Computed values

ordered TiGe₀.₂₅Si₁.₇₅ [I2₁2₁2₁], (012) surface plane by r2SCAN → work function φ 4.3 eV
Sr₂Nb₅O₉ [P4/mmm] by r2SCAN → rms Fermi velocity 5.72 10⁵ m/s, ħω_p,a 3.66 eV, plasma frequency for light polarized along b 3.66 eV, c-axis plasma frequency 1.33 eV
Hf3Zr2Si4 [P41212], (101) surface by r2SCAN → E_surf 2.0 J m-2
SrAs₂O₆ [P-31m] by r2SCAN → formation enthalpy -1.9 eV per atom
Hf₄CN₃ [R-3m] by the Boltzmann equation for a metal (on r2SCAN's electron-phonon coupling, with PBEsol's spin-orbit correction) → electron MFP at 300 K (r²SCAN, incl. SOC correction if any) 6.0 nm, ρph(300 K) from r2SCAN with any SOC correction 16.43 micro-ohm cm, r2SCAN resistivity of a square wire of width 8 nm at 300 K, including any spin-orbit correction 25.4 micro-ohm cm, Drude relaxation time at 300 K (r2SCAN, with any spin-orbit correction) 5.5 fs, ρ_max/ρ_min over crystal directions 1.30, phonon-limited resistivity along the most conductive direction at 300 K 15.16 micro-ohm cm
AcMgPb [I4/mmm] by r2SCAN → V/N 32 Å^3/atom
tetragonal tungsten disilicide by r2SCAN → compression modulus 235 GPa; vs measured: bulk modulus 222 GPa
Bi₄O₇ [P-1] by HSE06 → computed Eg (direct) 2.29 eV; vs measured: band gap 1.89 eV (optical gap quoted from earlier work)
Ag₃Cd₂ [Fdd2], (131) surface plane by r2SCAN → E_surf 0.9 J m-2
CrB-type molybdenum monoboride by r2SCAN → width of the spectral range with hyperbolic behavior 0.00 eV, C* 5, color coordinate L* 80, redness (a*) 1, b* 4, minimum principal-axis plasma energy ħω_p,min 6.12 eV
Y5Ir4Ge10 [P4/mbm] by r2SCAN → V/N 19 Å^3/atom
Y₄Pd₂InGe₄ [C2/m], gap: HSE06 by Meep, on r2SCAN → mask-induced best-focus difference between two pitches 8.4 nm, dense-line contrast of the mask 94.6 %